First-principles data

Q: What does PBEsol give for GeSi$_{2}$O$_{6}$ (space group C222, no. 21) (ε_[001] = +3%, uniaxial)?
A: The lattice parameter along the a axis is 5.087 Å, the lattice parameter b is 8.913 Å, the lattice parameter c is 5.839 Å, the D$_{calc}$ is 2.820 g cm⁻³, the mean nearest-neighbor separation is 1.633 Å and the minimum first-shell coordination distance d$_{min}$ of O is 1.617 Å.

Q: What does PBEsol give for ordered In$_{0.5}$Ga$_{0.5}$N (space group R3m, no. 160)?
A: The lattice parameter along the a axis is 3.350 Å, the lattice parameter c is 16.55 Å, the D$_{calc}$ is 6.583 g cm⁻³, the mean nearest-neighbor separation is 1.992 Å, the minimum first-shell coordination distance d$_{min}$ of N is 1.919 Å and the d$_{max}$ from N to its first coordination shell is 2.167 Å.

Task: estimate the PBEsol result for GaB3As2Sb2 (space group P3m1) (-0.8% uniaxial strain along [0001]).
Answer: lattice parameter along the a axis 3.676 Å, lattice parameter c 12.19 Å, D$_{calc}$ 5.769 g cm⁻³, mean nearest-neighbor separation 2.172 Å, minimum first-shell coordination distance d$_{min}$ of As 2.070 Å and d$_{max}$ from As to its first coordination shell 2.344 Å

Task: estimate the PBEsol result for GeC$_{3}$Si$_{6}$ (space group Cm, no. 8) ((001) in-plane biaxial strain of +2%).
Answer: lattice parameter along the a axis 11.62 Å, lattice parameter b 3.400 Å, lattice parameter c 8.436 Å, D$_{calc}$ 3.181 g cm⁻³, mean nearest-neighbor separation 1.913 Å and minimum first-shell coordination distance d$_{min}$ of C 1.593 Å

Task: estimate the LDA result for ordered Zr$_{0.25}$Ti$_{0.75}$O$_{2}$ (space group C2/m, no. 12) ((001) in-plane biaxial strain of -2%).
Answer: lattice parameter along the a axis 9.007 Å, lattice parameter b 5.891 Å, lattice parameter c 4.743 Å, D$_{calc}$ 4.787 g cm⁻³, mean nearest-neighbor separation 1.931 Å and minimum first-shell coordination distance d$_{min}$ of Zr 2.047 Å

Q: What does PBEsol give for SnCO4 (space group Cc) (-2% biaxial strain in the (001) plane)?
A: The lattice parameter along the a axis is 7.803 Å, the lattice parameter b is 4.806 Å, the lattice parameter c is 7.810 Å, the D$_{calc}$ is 4.649 g cm⁻³, the mean nearest-neighbor separation is 1.484 Å and the minimum first-shell coordination distance d$_{min}$ of C is 1.373 Å.

Q: What does PBE give for Mo10Ge3Si3 (space group Fmm2) (-2.4% uniaxial strain along [100])?
A: The lattice parameter along the a axis is 4.823 Å, the lattice parameter b is 13.94 Å, the lattice parameter c is 13.90 Å, the D$_{calc}$ is 8.964 g cm⁻³, the mean nearest-neighbor separation is 2.530 Å and the minimum first-shell coordination distance d$_{min}$ of Ge is 2.573 Å.

Q: What does PBE give for YNbO$_{4}$ (space group P2$_{1}$/c, no. 14) (ε_[001] = +1.2%, uniaxial)?
A: The lattice parameter along the a axis is 5.897 Å, the lattice parameter b is 4.963 Å, the lattice parameter c is 5.896 Å, the D$_{calc}$ is 5.079 g cm⁻³, the mean nearest-neighbor separation is 2.021 Å and the minimum first-shell coordination distance d$_{min}$ of Nb is 1.947 Å.
In experiments on unstrained YNbO4 (C2/c), the density is 5.52 g/cm³.

Task: estimate the PBE result for ScGa3Al2N6 (space group P3m1) (at 2 GPa).
Answer: lattice parameter along the a axis 3.217 Å, lattice parameter c 15.67 Å, D$_{calc}$ 4.636 g cm⁻³, mean nearest-neighbor separation 1.943 Å, minimum first-shell coordination distance d$_{min}$ of Ga 1.957 Å and d$_{max}$ from Ga to its first coordination shell 1.982 Å

Q: What does PBE+U give for AgFeBO$_{3}$ (space group P$\bar{1}$, no. 2)?
A: The lattice parameter along the a axis is 5.481 Å, the lattice parameter b is 5.508 Å and the lattice parameter c is 6.105 Å.

Q: What does PBEsol give for GePb$_{3}$C$_{3}$Sn (space group Pm, no. 6) ((100) in-plane biaxial strain of +1%)?
A: The lattice parameter along the a axis is 6.784 Å, the lattice parameter b is 3.806 Å, the lattice parameter c is 6.912 Å, the D$_{calc}$ is 8.393 g cm⁻³, the mean nearest-neighbor separation is 2.312 Å and the minimum first-shell coordination distance d$_{min}$ of Pb is 2.262 Å.

Q: What does PBE give for Ge3Si3N8 (space group C2) (+1.2% biaxial strain in the (010) plane)?
A: The lattice parameter along the a axis is 9.548 Å, the lattice parameter b is 6.603 Å, the lattice parameter c is 6.700 Å, the D$_{calc}$ is 4.562 g cm⁻³, the mean nearest-neighbor separation is 1.779 Å and the minimum first-shell coordination distance d$_{min}$ of Ge is 1.852 Å.

Task: estimate the PBEsol result for ordered HgSe$_{0.5}$Te$_{0.5}$ (space group P3m1, no. 156) (ε_[11$\bar{2}$0] = +1%, uniaxial).
Answer: lattice parameter along the a axis 4.463 Å, lattice parameter c 7.307 Å, D$_{calc}$ 7.947 g cm⁻³, mean nearest-neighbor separation 2.699 Å, minimum first-shell coordination distance d$_{min}$ of Hg 2.657 Å and d$_{max}$ from Hg to its first coordination shell 2.824 Å

Task: estimate the PBE result for FeCo$_{3}$B$_{4}$ (space group Pm, no. 6) (ε_[001] = +0.5%, uniaxial).
Answer: lattice parameter along the a axis 3.936 Å, lattice parameter b 3.029 Å, lattice parameter c 5.239 Å, D$_{calc}$ 7.336 g cm⁻³, mean nearest-neighbor separation 1.960 Å and minimum first-shell coordination distance d$_{min}$ of B 1.825 Å

Task: estimate the PBE result for Ti$_{2}$NBr (space group P$\bar{6}$m2, no. 187).
Answer: lattice parameter along the a axis 3.084 Å, lattice parameter c 6.681 Å, D$_{calc}$ 5.724 g cm⁻³ and mean nearest-neighbor separation 2.326 Å

Task: estimate the PBE result for tetragonal CaWO$_{4}$ ((001) in-plane biaxial strain of -1%).
Answer: lattice parameter along the a axis 5.243 Å, lattice parameter c 11.58 Å, D$_{calc}$ 6.008 g cm⁻³, mean nearest-neighbor separation 1.909 Å, minimum first-shell coordination distance d$_{min}$ of O 1.797 Å and d$_{max}$ from O to its first coordination shell 1.797 Å
As measured, unstrained CaWO4 (scheelite, I41/a) has a = 5.242, c = 11.372 Å (298 K, X-ray diffraction) and a density of 6.12 g/cm³ (X-ray density).

Task: estimate the r2SCAN result for TiTaSi$_{2}$ (space group Pmm2, no. 25) (pressurized to 2.5 GPa).
Answer: lattice parameter along the a axis 4.483 Å, lattice parameter b 7.482 Å, lattice parameter c 7.087 Å, D$_{calc}$ 7.962 g cm⁻³ and mean nearest-neighbor separation 2.561 Å

Task: estimate the PBE result for CoAgAl (space group I4mm) (+1.6% uniaxial strain along [001]).
Answer: lattice parameter along the a axis 2.905 Å, lattice parameter c 9.990 Å, D$_{calc}$ 7.635 g cm⁻³, mean nearest-neighbor separation 2.520 Å, minimum first-shell coordination distance d$_{min}$ of Al 2.397 Å and d$_{max}$ from Al to its first coordination shell 2.397 Å

Task: estimate the rev-vdW-DF2 result for WMoSe$_{3}$Te (space group P3m1, no. 156).
Answer: lattice parameter along the a axis 3.359 Å, lattice parameter c 26.64 Å, D$_{calc}$ 8.220 g cm⁻³ and mean nearest-neighbor separation 2.579 Å

Q: What does PBE give for Ta$_{6}$O$_{13}$ (space group C2/m, no. 12) ((001) in-plane biaxial strain of +1.6%)?
A: The lattice parameter along the a axis is 12.48 Å, the lattice parameter b is 4.128 Å, the lattice parameter c is 10.56 Å, the D$_{calc}$ is 8.028 g cm⁻³, the mean nearest-neighbor separation is 1.955 Å and the minimum first-shell coordination distance d$_{min}$ of Ta is 1.818 Å.

Task: estimate the PBE result for WSn$_{2}$ (space group P6$_{4}$22, no. 181).
Answer: lattice parameter along the a axis 5.247 Å, lattice parameter c 7.523 Å, D$_{calc}$ 11.70 g cm⁻³ and mean nearest-neighbor separation 2.924 Å

Task: estimate the PBEsol result for ordered MnSe$_{0.5}$Te$_{0.5}$ (space group Cm, no. 8) ((010) in-plane biaxial strain of +1%).
Answer: lattice parameter along the a axis 7.219 Å, lattice parameter b 4.177 Å, lattice parameter c 7.130 Å, D$_{calc}$ 5.114 g cm⁻³, mean nearest-neighbor separation 2.508 Å and minimum first-shell coordination distance d$_{min}$ of Te 2.646 Å

Task: estimate the PBE+D3(BJ) result for InGaSSe (space group P$\bar{6}$m2, no. 187) (ε_[1$\bar{1}$00] = -3%, uniaxial).
Answer: lattice parameter along the a axis 3.730 Å, lattice parameter c 16.21 Å, D$_{calc}$ 4.930 g cm⁻³, mean nearest-neighbor separation 2.488 Å, minimum first-shell coordination distance d$_{min}$ of In 2.602 Å and d$_{max}$ from In to its first coordination shell 2.776 Å

Task: estimate the PBEsol result for zinc-blende ZnS (space group F-43m).
Answer: lattice parameter along the a axis 5.355 Å, D$_{calc}$ 4.215 g cm⁻³ and mean nearest-neighbor separation 2.319 Å
When it is measured, a = 5.41 Å (cubic, 300 K) and the density is 4.088 g/cm³ (sphalerite, at STP).

Q: What does PBE give for a 2D form of Ca$_{2}$FeO$_{3}$Cl?
A: The lattice parameter along the a axis is 3.808 Å, the mean nearest-neighbor separation is 2.195 Å, the vertical distance between the top and bottom atoms is 11.91 Å, the minimum first-shell coordination distance d$_{min}$ of Fe is 1.929 Å and the d$_{max}$ from Fe to its first coordination shell is 1.929 Å.

Q: What does r2SCAN give for Cd4 S1 Se1 Te2 (space group #6) (biaxially strained by +2.4% in the (001) plane)?
A: The lattice parameter along the a axis is 7.445 Å, the lattice parameter b is 4.548 Å, the lattice parameter c is 7.506 Å, the D$_{calc}$ is 5.331 g cm⁻³, the mean nearest-neighbor separation is 2.673 Å and the minimum first-shell coordination distance d$_{min}$ of S is 2.574 Å.

Q: What does r2SCAN give for ordered Hf$_{0.75}$Zr$_{0.25}$O$_{2}$ (space group P$\bar{4}$m2, no. 115)?
A: The lattice parameter along the a axis is 3.571 Å, the lattice parameter c is 10.38 Å, the D$_{calc}$ is 9.471 g cm⁻³ and the mean nearest-neighbor separation is 2.057 Å.

Q: What does PBE give for B20 FeSi ((111) in-plane biaxial strain of -1%)?
A: The lattice parameter along the a axis is 4.427 Å, the D$_{calc}$ is 6.428 g cm⁻³, the mean nearest-neighbor separation is 2.269 Å, the minimum first-shell coordination distance d$_{min}$ of Si is 2.264 Å, the d$_{max}$ from Si to its first coordination shell is 2.768 Å and the (111) out-of-plane strain is 0.568 %.
In experiments on unstrained FeSi (B20, P213), a = 4.483 Å. In experiments on unstrained FeSi (P213), the density is 6.1 g/cm³ (300 K).

Task: estimate the PBE result for V$_{2}$Te$_{3}$ (space group R$\bar{3}$, no. 148) ((0001) in-plane biaxial strain of -2%).
Answer: lattice parameter along the a axis 6.718 Å, lattice parameter c 18.85 Å, D$_{calc}$ 6.555 g cm⁻³, mean nearest-neighbor separation 2.744 Å, minimum first-shell coordination distance d$_{min}$ of V 2.741 Å and d$_{max}$ from V to its first coordination shell 3.111 Å

Q: What does PBEsol give for L10 NiFe (ε_[001] = +3%, uniaxial)?
A: The lattice parameter along the a axis is 2.446 Å, the lattice parameter c is 3.630 Å, the D$_{calc}$ is 8.760 g cm⁻³, the mean nearest-neighbor separation is 2.446 Å, the minimum first-shell coordination distance d$_{min}$ of Ni is 2.446 Å and the d$_{max}$ from Ni to its first coordination shell is 2.507 Å.
When unstrained NiFe (tetrataenite, P4/mmm) is measured, the density is 8.275 g/cm³ (calculated from cell). When unstrained NiFe (tetrataenite, tetraauricupride type, P4/mmm) is measured, a = 2.533, c = 3.582 Å (primitive tetragonal cell, Z=1).

Q: What does r²SCAN+D3(BJ) give for GeSiAs2Cl2 (space group Pmm2)?
A: The lattice parameter along the a axis is 3.630 Å, the lattice parameter b is 3.692 Å, the lattice parameter c is 11.39 Å, the D$_{calc}$ is 3.497 g cm⁻³ and the mean nearest-neighbor separation is 2.335 Å.

Task: estimate the PBE result for Nd$_{2}$SbO$_{2}$ (space group I4/mmm, no. 139) ((110) in-plane biaxial strain of +1%) (remark: doubtful: the cell may not be fully relaxed).
Answer: lattice parameter along the a axis 3.971 Å, D$_{calc}$ 6.728 g cm⁻³, mean nearest-neighbor separation 2.567 Å, minimum first-shell coordination distance d$_{min}$ of Nd 2.309 Å, d$_{max}$ from Nd to its first coordination shell 2.309 Å and (110) out-of-plane strain -0.756 %
Experiment gives unstrained Nd2SbO2 (I4/mmm) a = 3.965 Å (single crystal, 293 K, single-crystal X-ray diffraction).